First-principles data

β-Ni2P2O7 | hybrid DFT (HSE06) | calculated bandgap energy 5.27 eV
Ag9BS6 [P1] | hybrid DFT (HSE06) | calculated bandgap energy 1.20 eV
NiYbGe2 [Immm] | DFT (r2SCAN) | calculated bandgap energy 0.00 eV
TbRuB2 [Pnma] | DFT (r2SCAN) (remark: 4f levels left out) | calculated bandgap energy 0.00 eV
ThNI [P4/nmm] | hybrid DFT (HSE06) | calculated bandgap energy 3.72 eV
C10H12MnO4P [P-1] | hybrid DFT (HSE06) | calculated bandgap energy 4.41 eV
In2BaO4 [P21/m] | GW (G0W0 from r²SCAN) | calculated bandgap energy 4.09 eV; vs lab value: In2BaO4 (monoclinic, P21/c): band gap = 2.8 eV (powder, diffuse reflectance)
Ca7SiN6 [Pbcn] | hybrid DFT (HSE06) | calculated bandgap energy 2.88 eV
Al2Ca4Si2O11 [C2] | hybrid DFT (HSE06) | calculated bandgap energy 6.57 eV
IrRu2Nb [P4/mmm] | hybrid DFT (HSE06) | calculated bandgap energy 0.00 eV
TlAuH2Cl8 [P-1] | hybrid DFT (HSE06) | calculated bandgap energy 2.88 eV
ZnPt3Si5 [C2/c] | DFT (r2SCAN) | calculated bandgap energy 0.00 eV